Formula	Space group	System	Theory	Remark	Result	experiment
HfPt2Au	P4/mmm	(110) surface, 12.2 Å film	r2SCAN	-	average nearest-neighbour interatomic distance 2.754 Å; geometric slab thickness excluding atomic radii 10.16 Å; shortest interatomic distance 2.701 Å	-
Y2HfZrN4	P2/m, #10	neutral antisite yttrium on the hafnium sublattice, cell size N_atoms = 32	r2SCAN	-	density of electronic states g(E) within roughly 0.4 eV on either side of the Fermi level 0.201 states/eV per atom	-
RbLiAg2Br4	I222, #23	-	r²SCAN+D3(BJ)-ATM	-	calculated largest eigenvalue gap in the neighborhood of the Fermi level 2.014 eV; calculated electronic gap between occupied and empty levels 2.014 eV	-
PtTaNbS4Se2	Cm, #8	-	HSE06+D3(BJ)	-	formation energy from the elements -0.99 eV/atom	-
Ti3Mo5	C2/m	-	r2SCAN	-	shortest interatomic distance 2.663 Å	-
SnGe4Te5	Cm	-	HSE06@PBE	-	calculated energy gap 0.44 eV	-
Zr2RuPt3Si4	P-4m2, #115	niobium incorporated on the zirconium sublattice, 1/8 substitution	r2SCAN	-	ΔE_sub 1.56 eV	-
(001)-oriented SrGeSe3 surface	C2/m, #12	slab thickness = 14.1 Å	PBEsol	-	E_vac − E_CBM 3.73 eV	-
AgTaF6	P42/mcm, #132	tin incorporated on the tantalum sublattice, 1/4 substitution	r2SCAN	-	largest on-site spin moment 0.206 μB	-
(111)-oriented NiCd3 surface	Pm-3m, #221	slab thickness = 4.7 Å	BLYP	doubtful	density of electronic states g(E) within roughly 0.2 eV on either side of the Fermi level 0.634 states/eV per atom	-
MgZn2SSe2	Cm, #8	tellurium incorporated on the selenium sublattice (site 3 of 4), 1/8 substitution	HSE06	-	calculated largest eigenvalue gap in the neighborhood of the Fermi level 2.597 eV; calculated electronic gap between occupied and empty levels 2.597 eV	-
NbRu3Si2	P4/mmm	W substituting for Nb, 1 in 4	r2SCAN	-	density of electronic states g(E) within roughly 0.4 eV on either side of the Fermi level 0.491 states/eV per atom	-
Y3Ni2AuIn3	P-62m	(10-10) surface, 19.5 Å film	PET-OMat-S (machine-learned potential)	-	surface energy γ 1.16 J/m²	-
Ru2Al3	I4/mmm, #139	arsenic incorporated on the aluminum sublattice (next to 6 Al and 8 Ru), with 3.7% arsenic	SCAN+rVV10	-	density of electronic states g(E) within roughly 0.4 eV on either side of the Fermi level 0.251 states/eV per atom	-
KAuBr3	C2/m, #12	-	HSE06	-	calculated energy gap 1.23 eV	-
Yb2SnGe2	P4/mbm, #127	-	r2SCAN	-	cell length a 7.349 Å; unit cell dimension c 4.283 Å	a = 7.403, c = 4.353 Å (single crystal, single-crystal XRD)
SrPtPoO6	P312	-	PET-MAD-S 1.6 (machine-learned potential)	without LO-TO splitting	highest Γ-point phonon frequency 634 cm^-1	-
TiV5	Cmmm, #65	-	rVV10	-	density of electronic states g(E) within roughly 0.2 eV on either side of the Fermi level 1.741 states/eV per atom	-
MoAl5	R-3c	Fe substituting for Al (next to 9 Al and 3 Mo), 3.33% Fe	r2SCAN	-	density of electronic states g(E) within roughly 0.4 eV on either side of the Fermi level 0.221 states/eV per atom; degree of spin polarisation around E_F -14.47 %; net spin magnetization integrated over the cell 2.807 μB; largest on-site spin moment 2.561 μB	-
Pt3TeSSe4	P3m1	Fe substituting for Te, 1 in 4	HSE06+D3(BJ)	-	density of electronic states g(E) within roughly 0.4 eV on either side of the Fermi level 0.154 states/eV per atom; degree of spin polarisation around E_F 26.04 %; net spin magnetization integrated over the cell 2.537 μB; largest on-site spin moment 3.425 μB	-
(10-10)-oriented TaNiSi surface	P-62m, #189	slab thickness = 5.3 Å	HSE06	doubtful: it includes the strain energy of another functional's geometry	surface energy γ 3.04 J/m²	-
AgNCO	R-3	In substituting for Ag, 1 in 6	OFR2	doubtful: it includes the strain energy of another functional's geometry	ΔE_sub 0.01 eV	-
(001)-oriented Ta2Nb9 surface	C2/m, #12	slab thickness = 6.2 Å	r2SCAN	-	surface energy γ 2.68 J/m²	-
LuPd4	I4/m	-	r²SCAN+SOC	-	density of electronic states g(E) within roughly 0.4 eV on either side of the Fermi level 0.423 states/eV per atom	-
CaMg6Y	P-6m2, #187	neutral antisite yttrium on the magnesium sublattice (site 1 of 2), cell size N_atoms = 48	PBEsol	-	density of electronic states g(E) within roughly 0.4 eV on either side of the Fermi level 0.734 states/eV per atom	-
(11-20)-oriented AuInSb surface	P3m1, #156	slab thickness = 8.1 Å	PBEsol	doubtful	electron work function 4.49 eV	-
(101)-oriented CaRuAsF surface	P4/nmm, #129	slab thickness = 10.8 Å	GAM	doubtful: it includes the strain energy of another functional's geometry	surface energy γ 0.88 J/m²	-
Ga7AlN8	P3m1, #156	magnesium incorporated on the gallium sublattice (site 2 of 7), with 14.3% magnesium	r2SCAN	-	calculated largest eigenvalue gap in the neighborhood of the Fermi level 1.675 eV; calculated electronic gap between occupied and empty levels 0.000 eV	-
Ag2Ga2SSe3	C2	(100) surface, 5.4 Å film	SevenNet-l3i5 (machine-learned potential)	-	surface energy γ 0.54 J/m²	-
KBS2	R-3c	(11-20) surface, 7.8 Å film	PBEsol+D3(BJ)	doubtful: it includes the strain energy of another functional's geometry	surface energy γ 0.42 J/m²	-
(100)-oriented InSn3Bi surface	P21/m, #11	slab thickness = 7.7 Å	HSE06	-	calculated energy gap 0.00 eV	-
CaCuBi	P-62m	(10-10) surface, 6.2 Å film	PBEsol	-	surface energy γ 0.85 J/m²	-